DFT results

Experimentally, undoped ZnSnO3 (R3c) has a band gap of 3.4 eV. r²SCAN+rVV10 predicts that B incorporated on the Zn sublattice in LN-type zinc tin trioxide (1 in every 8 substituted) has a computed widest band gap in the vicinity of the Fermi level of 1.748 eV and a computed E_LUMO − E_HOMO of 0.000 eV.
r2SCAN gives monoclinic Os2PbSnBa2O12 (No. 5) a calculated density of 6.613 g cm⁻³, an average distance from each atom to its closest neighbor of 2.011 Å, a lattice parameter along the a axis of 12.23 Å, a b lattice parameter of 9.798 Å, a length of lattice vector c of 5.425 Å and a β (conventional cell) of 115.0 deg.
PET-OMat-S (machine-learned potential) gives tetragonal In4RhSc5 (No. 123) a wavenumber of the lowest-lying optical phonon at the Brillouin zone centre (negative if imaginary) of 47.40 cm^-1.
r2SCAN predicts that ScTa2Al4 (I4/mmm) has a density of states N(E) averaged over approximately EF ± 0.4 eV of 0.422 states/eV per atom.
r2SCAN predicts that a (11-20)-oriented hexagonal AlZnHf4N2 surface (No. 187) (d_slab = 6.4 Å) has a γ_surf of 2.03 J/m².
HSE06 gives monoclinic ZnMg2BeS4 (No. 5) a mixing enthalpy with respect to I-42m BeZn3S4 and I-42m BeMg3S4 of 0.487 meV/atom.
r²SCAN+SOC predicts that neutral antisite Au on the Ru sublattice in orthorhombic AuRu2La5 (No. 69) (32-atom host supercell, chemical potentials taken from the elemental phases) has a ΔEf of -0.88 eV.
In experiments on InCu2Mn (Fm-3m), a = 6.217 Å (diffraction) and the density is 8.24 g/cm³ (Heusler). r2SCAN gives Heusler InCu2Mn a lattice parameter along the a axis of 6.168 Å, a calculated density of 8.401 g cm⁻³, an average distance from each atom to its closest neighbor of 2.671 Å and a minimum nearest-neighbour distance of 2.671 Å.